DFT results

According to DFT-PBEsol, IrMn (space group Pm-3m, #221) (on the lattice of IrAl) has a net moment of 1.95 μB per atom.
According to vdW-DF2, β-Li₃N (space group P6₃/mmc, #194) has a volume of 9.2 Å³ per atom. In experiments on Li3N (P6/mmm), the volume is 11.36 Å³/atom (diffraction).
According to DFT-PBE, Na3Li3Bi2 (space group P3m1) (remark: doubtful: the gap is so narrow that the bands may be crossed or inverted) has a calculated smallest direct gap of 0.100 eV.
According to DFT-PBEsol, NaMgAlO₃ (space group C2/c, #15) has a lowest optical phonon at the zone centre (negative if imaginary) of -145.3 cm⁻¹.
According to DFT (LDA), wurtzite ZnS (space group P63mc) has a mean electron mass of 0.18 electron masses. Experimentally, it has an electron mass of 0.28 m_e (experimental value quoted from Madelung's 1992 compilation).
According to DFT-PBE, TaWCO (space group P3m1, #156) has a volume of 12.9 Å³ per atom.
According to WC, ZrTiN₂ (space group P4/mmm, #123) (remark: doubtful: it includes the strain energy of another functional's geometry) has an energy relative to the C2/m structure of 15.96 meV/atom.
At the PBE+D3 level, InTe (space group R3m, #160) shows an energy of formation of -0.36 eV per atom. Experimentally, InTe (I4/mcm) has a formation enthalpy of -17.2 kcal/mol (298 K).
According to DFT (LDA), KSe₃Cl (space group R3m, #160) (remark: without LO-TO splitting) has a top optical phonon of 293 cm⁻¹.
According to hybrid DFT (HSE06), an isolated sheet of InAl₂GaSe₆ (+3.6% biaxial strain in its plane) has a calculated band gap of 1.27 eV.
According to hybrid DFT (HSE06), MgGeN₂ (space group R3m, #160) (at 15 GPa) has a calculated smallest direct gap of 1.904 eV. When MgGeN2 (Pna21) is measured, the band gap is 4.28 eV (film, optical transmittance).
At the DFT-PBE level, Cr₃BSb (space group Cmcm, #63) shows a net moment of 0.00 μB per atom.
At the DFT (LDA) level, YSc₄InN₆ (space group Cm, #8) shows a mean electron mass of 0.27 electron masses.
According to DFT (LDA), La₂YTi₃O₉ (space group P4/mmm, #123) (on the lattice of La2YAl3O9) has a density of states within about 0.4 eV of the Fermi level of 0.293 states/eV per atom.
At the r²SCAN+D3(BJ) level, skippenite (Bi2Se2Te) (space group R-3m) (+1.6% uniaxial strain along [11-20]) shows a calculated band gap of 0.76 eV. When unstrained Bi2Se2Te (alloy, R-3m) is measured, the band gap is 0.25 eV (ARPES at 10-80 K).
According to r²SCAN+D3(BJ), W₂SeTe₃ (space group P2₁/m, #11) has an energy of formation of -0.23 eV per atom.
According to DFT-PBE, Y₂CoTiO₆ (space group P4/mmm, #123) has a density of states within about 0.2 eV of the Fermi level of 0.172 states/eV per atom and a largest spin moment on one atom of 0.665 μB.
According to DFT (r2SCAN), Ge3Sb4 (space group P63/m) has a volume of 33.9 Å³ per atom.
At the mBJ level, YLuScAlO₆ (space group R3, #146) (on the lattice of LuInScAlO6) (remark: doubtful) shows a hole mass (harmonic mean over directions) of 3.211 m_e.
At the HSE06@PBE level, Mg₂SiO₄ (space group I4/mmm, #139) (at 10 GPa) shows a calculated smallest direct gap of 6.428 eV. In experiments on Mg2SiO4 (forsterite, Pnma) at ambient pressure, the band gap is 8.8 eV.
According to DFT-PBE, MoNbTi₂O₈ (space group C2/m, #12) has a net moment of 0.16 μB per atom.
According to EAM (force field), CoNiAl₂ (space group P3m1, #156) (remark: doubtful: it relaxed to a cell whose proportions differ from the given one's by over 8%) has a shear modulus (Hill average) of 37.56 GPa, a Young's modulus (Hill average) of 97.11 GPa, an elastic constant C11 of 120.6 GPa, an elastic constant C12 of 57.39 GPa, an elastic constant C13 of 47.72 GPa and an elastic constant C33 of 158.1 GPa.
According to r²SCAN+rVV10, WSnS₃Se (space group P3m1, #156) (+2% biaxial strain in the (0001) plane, other dimensions held) has a density of states within about 0.2 eV of the Fermi level of 0.221 states/eV per atom.
At the DFT-PBEsol level, Sc₃Ga₂N₅ (space group R-3m, #166) (on the lattice of Sc3In2N5) shows a mean electron mass of 0.48 electron masses.